Simulation summary

MnS2 in Pa-3, on the lattice of MnSe2 by DFT (r2SCAN) → computed band gap 0.00 eV [experiment: unstrained MnS2 (Pa-3): band gap 2.0 eV (approximate value quoted from Zhou et al.)]
orthorhombic CoPtCu2 in Cmmm by DFT (LDA) → computed band gap 0.00 eV
B1 ZrC, +2.4% isotropic strain within the (110) plane by DFT-PBEsol → computed band gap 0.00 eV
rhombohedral PbSnSeTe in R3m, -1.2% isotropic strain within the (0001) plane by hybrid DFT (HSE06) → computed band gap 0.22 eV
tetragonal Ba2RuTaO6 in P4/mmm, +2% isotropic strain within the (001) plane by hybrid DFT (HSE06) → computed band gap 0.00 eV
rhombohedral ordered InP0.625As0.25Sb0.125 in R3m by PBE+D3(BJ) → computed band gap 0.00 eV
defect chalcopyrite CdGa2S4 by PBE+D3 → computed band gap 2.26 eV [experiment: band gap 3.44 eV]
orthorhombic KYNiO3 in Imm2, with the lattice vectors of KYPdO3 by DFT (r2SCAN) → computed band gap 0.40 eV
rhombohedral ordered Mg0.5Zn0.5SnO3 in R3 by DFT-PBEsol → computed band gap 1.70 eV
Te6O11Br2 in Cmcm, +4.5% shear strain between [001] and [010] by DFT-PBE → computed band gap 2.54 eV
trigonal ordered Ga0.5Al0.5N in P3m1, -1% isotropic strain within the (11-20) plane by GLLB-SC → computed band gap 4.66 eV
LiSi2N3 in Cmc21 by SCAN → computed band gap 5.74 eV [experiment: band gap 6.4 eV (powder)]
ZnSc2S4, sheet, on the lattice of ZnAl2S4 by hybrid DFT (HSE06) → computed band gap 0.00 eV
CaMgCl4 in C2/m, C2/m order with 50% unlike pairs by hybrid DFT (HSE06) → computed band gap 6.32 eV
tetragonal CoF2 in P42/mnm by HSE03 → computed band gap 4.50 eV
kesterite Cu2ZnSnS4, +1% isotropic strain within the (001) plane by DFT-PBEsol (remark: doubtful: the gap is so narrow that the bands may be crossed or inverted) → computed band gap 0.08 eV